Calculations on SnSe₂ (C222₁, orthorhombic) with GGA-PBEsol yield a volume per atom of 34 A^3/atom. In experiments on SnSe2 (P-3m1), the volume is 25.64 Å³/atom (diffraction). Calculations on RuRhGaGe (F4̄3m, cubic) with MACE-MPA-0 (machine-learned potential) yield an isotropic shear modulus μ (Hill approximation) of 62.32 GPa, an isotropic Young's modulus in the Voigt–Reuss–Hill (VRH) scheme of 170.5 GPa, an elastic constant C11 of 311.2 GPa, an elastic constant C12 of 166.2 GPa, an elastic constant C44 of 56.34 GPa and a Poisson's ratio (Voigt–Reuss–Hill average) of 0.368. Calculations on CuZnGe (F4̄3m, cubic) (on the lattice of AuZnGe) with GGA-PBEsol (remark: without LO-TO splitting) yield an ω_max(Γ) of 138 cm⁻¹. With PBE0, we obtain for LiSb₃O₄Cl₂ (Amm2, orthorhombic) (+1% biaxial strain in the (100) plane) a volume per atom of 17 A^3/atom.